Simulation summary

Q: What does vdW-DF-C09 give for Mg2Zn4S3Te3 [Cm]?
A: The E_f is -0.76 eV atom⁻¹.

Q: What does GGA-PBEsol give for Ti3AlN4 [P3m1]?
A: The E_f is -1.40 eV atom⁻¹.

Task: estimate the r²SCAN result for CoFe [P2/c] (remark: doubtful: it includes the strain energy of another functional's geometry).
Answer: E_f -0.10 eV atom⁻¹

Task: estimate the TPSS result for Pb2SSe [P4/nmm] (remark: doubtful: it includes the strain energy of another functional's geometry).
Answer: E_f -0.56 eV atom⁻¹

Q: What does r²SCAN give for Hf3NbTi4Si8 [Pmm2] (remark: doubtful: it includes the strain energy of another functional's geometry)?
A: The E_f is -0.46 eV atom⁻¹.

Task: estimate the r²SCAN result for Ga5BiAl2O12 [R3] (remark: doubtful: it includes the strain energy of another functional's geometry).
Answer: E_f -2.23 eV atom⁻¹

Q: What does MACE-MPA-0 (machine-learned potential) give for PdNi4 [R-3m]?
A: The E_f is 0.07 eV atom⁻¹.

Q: What does MACE-MPA-0 (machine-learned potential) give for C11b NbSi2?
A: The E_f is -0.47 eV atom⁻¹.
Experiment gives NbSi2 (P6222) a formation enthalpy of -0.464 eV/atom (298 K).

Task: estimate the GGA-PBEsol result for Al4AsP3 [Cm].
Answer: E_f -0.53 eV atom⁻¹

Task: estimate the SevenNet-0 (machine-learned potential) result for BaSrHf2O6 [P4/mmm].
Answer: E_f -3.41 eV atom⁻¹

Task: estimate the rSCAN result for Al3PN2 [Cmc21] (remark: doubtful: it includes the strain energy of another functional's geometry).
Answer: E_f -1.24 eV atom⁻¹

Q: What does optB86b-vdW give for SnBiInTe4 [R3m] (remark: doubtful: it includes the strain energy of another functional's geometry)?
A: The E_f is -0.26 eV atom⁻¹.

Task: estimate the GGA-PBE result for CrB-type ZrSi (remark: doubtful: it includes the strain energy of another functional's geometry).
Answer: E_f -0.94 eV atom⁻¹
In experiments on ZrSi (FeB type, Pnma), the formation enthalpy is -37 kcal/mol (298 K).

Task: estimate the AM05 result for V3SnO8 [Immm].
Answer: E_f -2.23 eV atom⁻¹

Q: What does SevenNet-l3i5 (machine-learned potential) give for LaSi2NbO8 [I-4m2]?
A: The E_f is -2.76 eV atom⁻¹.

Q: What does GGA-PBEsol give for TiPt3Si3Ge [Pm]?
A: The E_f is -0.62 eV atom⁻¹.

Task: estimate the r²SCAN result for GeSi3 [Pmn21] (remark: doubtful: it includes the strain energy of another functional's geometry).
Answer: E_f 0.01 eV atom⁻¹

Q: What does PBE+D3(BJ) give for HfZrTiS6 [R3]?
A: The E_f is -1.59 eV atom⁻¹.

Q: What does MACE-MPA-0 (machine-learned potential) give for LuNi2Ge2 [I4/mmm]?
A: The E_f is -0.65 eV atom⁻¹.

Q: What does PET-OMat-S (machine-learned potential) give for Nb2GeS [Imm2]?
A: The E_f is -0.62 eV atom⁻¹.

Task: estimate the r2SCAN+rVV10 result for NbSnS2Se2 [Pm] (remark: doubtful: it includes the strain energy of another functional's geometry).
Answer: E_f -0.76 eV atom⁻¹

Q: What does LAK give for TiRuO3 [R3c] (remark: doubtful: it includes the strain energy of another functional's geometry)?
A: The E_f is -2.34 eV atom⁻¹.

Task: estimate the LDA result for WMoS2Se2 [Pm] (remark: doubtful: it includes the strain energy of another functional's geometry).
Answer: E_f -0.86 eV atom⁻¹

Task: estimate the PBE+D3(BJ) result for WMo3Te7S [Pm].
Answer: E_f -0.25 eV atom⁻¹

Q: What does GGA-PBE give for Sr2ZrTiO6 [Fm-3m]?
A: The E_f is -3.21 eV atom⁻¹.

Task: estimate the r2SCAN+rVV10 result for Ta8N5 [P4/mmm] (remark: doubtful: it includes the strain energy of another functional's geometry).
Answer: E_f -1.00 eV atom⁻¹

Q: What does GGA-PBE give for HfTiO4 [P-421m] (remark: doubtful: it includes the strain energy of another functional's geometry)?
A: The E_f is -3.27 eV atom⁻¹.
Measurements on HfTiO4 (orthorhombic alpha-PbO2 type, disordered, Pbcn) find a formation enthalpy of -2034 kJ/mol (powder, 298 K, oxide-melt solution calorimetry with tabulated oxide enthalpies).

Q: What does LDA give for TlGaPAs [R3m]?
A: The E_f is -0.06 eV atom⁻¹.

Task: estimate the GGA-PBEsol result for Ge3Si [P63mc].
Answer: E_f 0.02 eV atom⁻¹

Q: What does GGA-PBE give for karrooite (MgTi2O5) [Cmcm]?
A: The E_f is -3.01 eV atom⁻¹.
In the lab, it shows a formation enthalpy of -2509 kJ/mol (298 K, NIST-JANAF thermochemical tables).

Task: estimate the r2SCAN+rVV10 result for Ge2Sb2Se2S3 [Cm] (remark: doubtful: it includes the strain energy of another functional's geometry).
Answer: E_f -0.22 eV atom⁻¹

Q: What does GGA-PBE give for Heusler MgNi2Sn?
A: The E_f is -0.28 eV atom⁻¹.